{"formula": "Mg₂CdZnS₄", "sg": "P3m1", "xc": "GGA-PBEsol", "calculated minimum direct band gap [eV]": 1.847}
{"formula": "Pb₃CdSe₄", "sg": "Amm2", "xc": "B1WC", "calculated minimum direct band gap [eV]": 1.274}
{"formula": "C₁₂H₉NOS₂", "sg": "P2₁/c", "case": "under an applied pressure of 2 GPa", "xc": "rVV10", "remark": "doubtful: the cell isn't fully relaxed", "calculated minimum direct band gap [eV]": 2.305}
{"formula": "W₂CrSe₄Te₂", "sg": "P3m1", "case": "+1.5% (0001) biaxial strain, out-of-plane dimension fixed", "xc": "HSE", "calculated minimum direct band gap [eV]": 1.084}
{"formula": "Hf₂TiS₆", "sg": "P-31m", "xc": "HSEsol", "calculated minimum direct band gap [eV]": 1.958}
{"formula": "SnSi2", "sg": "Pm", "xc": "DFT-LDA", "calculated minimum direct band gap [eV]": 0.176}
{"formula": "C₅H₁₁NO₂", "sg": "P2₁/c", "case": "under an applied pressure of 6 GPa", "xc": "r2SCAN+D3(BJ)-ATM", "calculated minimum direct band gap [eV]": 6.292}
{"formula": "Hf₃SiO₈", "sg": "I-42m", "xc": "HSE", "calculated minimum direct band gap [eV]": 6.562}
{"formula": "Ta₃NbO₆", "sg": "P-1", "xc": "HSE", "calculated minimum direct band gap [eV]": 1.015}
{"formula": "Al₅PSb₄", "sg": "I-4", "case": "under an applied pressure of 3 GPa", "xc": "GGA-PBEsol", "calculated minimum direct band gap [eV]": 1.391}
{"formula": "Cs₂TeCl₄I₂", "sg": "I4/m", "xc": "sX-LDA", "calculated minimum direct band gap [eV]": 2.150}
{"formula": "Sn₂GeS₆", "sg": "R-3", "case": "under an applied pressure of 4 GPa", "xc": "HSE", "calculated minimum direct band gap [eV]": 2.113}
{"formula": "Ga5Al3TeSe7", "sg": "P3m1", "xc": "HSE06+D3", "calculated minimum direct band gap [eV]": 1.371}
{"formula": "InSc3N4", "sg": "R3m", "case": "+3.6% biaxial strain in the (0001) plane", "xc": "GW (G₀W₀@r2SCAN)", "calculated minimum direct band gap [eV]": 2.532}
{"formula": "NaSrHgBi", "sg": "F-43m", "xc": "HSE", "calculated minimum direct band gap [eV]": 0.621, "hole effective mass mh* harmonically averaged over directions [m₀]": 0.247}
{"formula": "CdZn₂Se₃", "sg": "P3m1", "xc": "HSE", "calculated minimum direct band gap [eV]": 1.723}
{"formula": "Al₂Ge₂O₇", "sg": "C2/m", "case": "under an applied pressure of 9 GPa", "xc": "GLLB-SC", "calculated minimum direct band gap [eV]": 7.133}
{"formula": "Ag₄Bi₃SbO₄S₄", "sg": "I4mm", "xc": "MS2", "calculated minimum direct band gap [eV]": 0.975}
{"formula": "SnClI₃", "sg": "P6₃mc", "xc": "HSE06+D3", "calculated minimum direct band gap [eV]": 2.687}
{"formula": "RbGeCl3", "sg": "Amm2", "measured": "RbGeCl3 (P21/m): optical gap = 3.9 eV (powder, UV-visible absorption edge)", "xc": "DFT-LDA", "calculated minimum direct band gap [eV]": 1.246}
{"formula": "KCoC₄O₄", "sg": "I-4", "xc": "BEEF-vdW", "calculated minimum direct band gap [eV]": 3.912}
{"formula": "BaNa2GeSSe3", "sg": "Cm", "xc": "GLLB-SC", "calculated minimum direct band gap [eV]": 3.331}
{"formula": "AuAgC4P4", "sg": "P2/c", "xc": "GGA-PBEsol", "calculated minimum direct band gap [eV]": 1.245}
{"formula": "Ag2TeCl6", "sg": "R-3", "xc": "TASK", "calculated minimum direct band gap [eV]": 3.214}
{"formula": "SnBiSe₃", "sg": "R-3", "case": "+1.6% (0001) biaxial strain, out-of-plane dimension fixed", "xc": "r2SCANh", "calculated minimum direct band gap [eV]": 0.738}
{"formula": "Sr₂Ga₂Se₅", "sg": "Ima2", "xc": "r²SCAN", "calculated minimum direct band gap [eV]": 0.509}
{"formula": "chalcopyrite MgSiP₂", "case": "uniaxially strained by +0.5% along [100]", "measured": "unstrained MgSiP2 (chalcopyrite, I-42d): band gap = 2.34 eV (UV-vis-NIR transmittance)", "xc": "HSE", "calculated minimum direct band gap [eV]": 1.983, "hole effective mass mh* harmonically averaged over directions [m₀]": 0.354, "optical transition energy (median) [eV]": 5.623, "E(ε) − E(0) [meV/atom]": 0.129, "σ_uniaxial (tensile > 0) [GPa]": 0.407}
{"formula": "scheelite-type LuVO₄", "case": "biaxially strained by +0.8% in the (001) plane", "measured": "unstrained LuVO4 (I41/amd): band gap = 3.87 eV (luminescence excitation spectra)", "xc": "DD-RSH-CAM", "calculated minimum direct band gap [eV]": 5.524}
{"formula": "Sr₃N₂", "sg": "C2/m", "case": "uniaxially strained by +1.5% along [100]", "xc": "r²SCAN", "calculated minimum direct band gap [eV]": 1.183}
{"formula": "Sn₃SSeTe", "sg": "Imm2", "xc": "BLYP", "calculated minimum direct band gap [eV]": 0.272}
{"formula": "pyrite-type PtN₂", "case": "+1.6% (001) biaxial strain, out-of-plane dimension fixed", "xc": "HSE", "calculated minimum direct band gap [eV]": 2.477, "hole effective mass mh* harmonically averaged over directions [m₀]": 0.259, "E(ε) − E(0) [meV/atom]": 13.18, "avg. in-plane stress (+ = tension) [GPa]": 13.83}
{"formula": "Ca₂LaInS₄", "sg": "P2/m", "case": "biaxially strained by +1.2% in the (001) plane", "xc": "HSE", "calculated minimum direct band gap [eV]": 1.199}